Simulation summary

When tetragonal FeCoNi [I4mm, #107] is calculated with MEAM (force field), the bulk modulus B is 193 GPa. In the lab, FeCoNi (alloy, Fm-3m) shows a bulk modulus of 177 GPa (from single-crystal sound velocities). We ran SevenNet-0 (machine-learned potential) on cubic Li4Na3AgS4 [P-43m, #215] and found that its bulk modulus B is 38 GPa. We ran DFT (PBEsol) on Cd3Mg2ZnTe6 [P31m] and found that its bulk modulus B is 40 GPa. When Al3GaSb2As2 [Cmm2] is calculated with DFT (PBEsol), the bulk modulus B is 61 GPa. We ran DFT (PBEsol) on monoclinic Ga3AlAs3Sb [Cm, #8] and found that its bulk modulus B is 66 GPa. We ran DFT (PBE) on tetragonal La2AuZn [P4/mmm, #123] and found that its bulk modulus B is 54 GPa. When Hf5SnC6 [P-62m] is calculated with PET-MAD-S 1.6 (machine-learned potential), the bulk modulus B is 169 GPa. When monoclinic In3Al3P2Sb4 [Cm, #8] is calculated with PET-OMat-S (machine-learned potential), the bulk modulus B is 47 GPa. When Hf2Zr2Si4Se3S [I4mm] is calculated with PET-OMAD-S (machine-learned potential), the bulk modulus B is 117 GPa. We ran PET-OMat-S+D3(BJ) (machine-learned potential) on InGaSeTe [P3m1] and found that its bulk modulus B is 28 GPa. When orthorhombic HfZrGe2O8 [C222, #21] is calculated with SevenNet-0 (machine-learned potential), the bulk modulus B is 166 GPa. We ran PET-MAD-S 1.6 (machine-learned potential) on monoclinic Zr2Mo3WN6 [Cm, #8] and found that its bulk modulus B is 261 GPa.